Simulation summary

GFN1-xTB (tight binding) predicts that rocksalt InP has a cell volume per atom of 20.1 Å3/atom. Experimentally, InP (F-43m) has a volume of 25.03 Å³/atom (diffraction).

revPBE gives LuYTa2O8 in P2 a cell volume per atom of 12.7 Å3/atom.